Crystal; Space group; System; Theory; Remark; Result; experimental value
Ge3Si3N8; Pm; O substituting for N (site 4 of 8), 1 in 16; mBJ; -; "calculated widest gap near the Fermi level 3.679 eV; calculated gap between filled and empty levels 0.000 eV"; -
InAl₂N₂P; P3m1, #156; neutral P vacancy defect, 24-atom supercell, referenced to the pure elements; PBEsol; -; defect formation energy 2.04 eV; -
rutile GeO₂ (100) surface; P4₂/mnm, #136; 4.4 Å slab; LAK; -; calculated band gap 3.40 eV; bulk GeO2 (rutile, P42/mnm): band gap 4.68 eV
Cu₃Sn; P6₃/mmc, #194; neutral Sn vacancy defect, supercell of 24 atoms, under tin-rich conditions; PBE; doubtful: it includes the strain energy of another functional's geometry; defect formation energy 1.18 eV; -
MgZnO2; R3m; (11-20) surface, 6.5 Å film; r2SCAN+rVV10; -; surface energy 1.47 J/m2; -
WCrGe₂Si₂; Amm2, #38; -; PBEsol; doubtful: it includes the strain energy of another functional's geometry; energy of formation -0.18 eV/atom; -
A15 V3Si; Pm-3n; neutral V-on-Si antisite, 32-atom cell; PBE; doubtful: the average over energy may be far from the value at the Fermi level itself, and can even change the other way; density of states within about 0.4 eV of the Fermi level 1.124 states/eV per atom; -
corundum-type In₂O₃ (0001) surface; -; 7.3 Å slab; HSE06; -; calculated smallest direct gap 3.081 eV; bulk In2O3 (Ia-3): band gap 2.7 eV
ZrSiC₂ (112̄0) surface; P6₃mc, #186; 6.7 Å slab; HSE06@PBE; -; electron affinity 2.31 eV; -
α-Sr₂VO₄ (001) surface; -; 18.8 Å slab; PBE; -; calculated band gap 0.00 eV; Sr2VO4 (I4/mmm): band gap 0.2 eV (film, optical conductivity)
AlB₃P₄; P4̄3m, #215; -; SevenNet-l3i5 (machine-learned potential); -; "transverse speed of sound in a polycrystal 5.386 km/s; elastic Debye temperature 763.1 K"; -
As₂Se₃; -; nanosheet; PBE; -; ionization energy 5.46 eV; -